Simulation summary

Experiment gives KNbO3 (P4mm) a volume of 12.98 Å³/atom (diffraction). With PET-OMAD-S (machine-learned potential), we obtain for rhombohedral perovskite KNbO₃ a volume per atom of 12.9 Å^3/atom. Calculations on orthorhombic SrYAgSe₃ (Cmcm) (+1.5% biaxial strain in the (100) plane, other dimensions held) with r²SCAN yield an average distance from each atom to its closest neighbor of 2.756 Å, a minimum first-shell distance around Y of 2.917 Å and a maximum first-shell Y–neighbour separation r_max of 2.991 Å. Calculations on monoclinic La₆GeTe₃S₂ (C2/m) (-1.2% uniaxial strain along [010]) with PBEsol yield a density of states within about 0.4 eV of the Fermi energy of 0.475 states/eV per atom, a total energy per atom referenced to zero strain of 0.849 meV per atom and an axial stress under uniaxial loading (tensile positive) of -0.793 GPa. With HSE06, we obtain for tetragonal Ba₂SrGaO (P4/mmm) a formation energy of -1.19 eV/atom. With PBEsol, we obtain for monoclinic FeCoPdNi (P2/m) a density of states within about 0.2 eV of the Fermi energy of 0.915 states/eV per atom, an average band velocity magnitude at E_F of 3.240 10⁵ m/s, a spin polarisation in the vicinity of the Fermi level of -67.97 % and a maximum spin magnetic moment on a single atom of 2.860 μ_B. With MACE-MPA-0 (machine-learned potential), we obtain for tetragonal U₂PtC₂ (I4/mmm) a formation energy of -0.38 eV/atom. With HISS, we obtain for hexagonal Fe₄AuGeC₂ (P-6m2) a calculated electronic band gap of 0.00 eV. With vdW-DF3-opt1, we obtain for tetragonal Y₅SbBi₄ (I4/m) a density of states within about 0.2 eV of the Fermi energy of 0.150 states/eV per atom. With PBEsol, we obtain for Be2ZnSSe2 (Cmc21) a volume per atom of 17.6 Å^3/atom. With RS-DDH, we obtain for rhombohedral Cs₂Rb₂HgSb₂ (R-3m) (+2% biaxial strain in the (0001) plane, other dimensions held) a calculated electronic band gap of 1.54 eV. With CHGNet 0.3.0 (machine-learned potential), we obtain for wurtzite-derived ZnSiN₂ (+3% shear strain between [001] and [100]) a total energy per atom referenced to zero strain of 1.921 meV per atom and a shearing stress of 1.877 GPa. Calculations on trigonal Nb₂SSeTe₂ (P3m1) (P3m1 order with 4% unlike pairs) with vdW-DF3-opt1 (remark: doubtful: it includes the strain energy of another functional's geometry) yield an energy measured from that of the P3m1 ordering with an unlike-pair fraction of 8% of 12.97 meV per atom. With HSE06, we obtain for tetragonal Mn₄Co₅ (I4/mmm) (+2.4% uniaxial strain along [100]) a density of states within about 0.2 eV of the Fermi energy of 0.227 states/eV per atom, a spin polarisation in the vicinity of the Fermi level of -8.11 % and a maximum spin magnetic moment on a single atom of 3.795 μ_B. Calculations on tetragonal ZrTi₇Au₂Ag₂ (I4mm) (+2.25% biaxial strain in the (001) plane) with BEEF-vdW yield a density of states within about 0.4 eV of the Fermi energy of 0.829 states/eV per atom. Calculations on tetragonal Cs₂TaOBr₅ (I4mm) (at 6 GPa) with r²SCAN yield a volume per atom of 27.3 Å^3/atom. With r2SCAN-L, we obtain for tetragonal CoPt₄ (I4/mmm) (spins ferromagnetic) (remark: doubtful: it includes the strain energy of another functional's geometry) a formation energy of -0.03 eV/atom.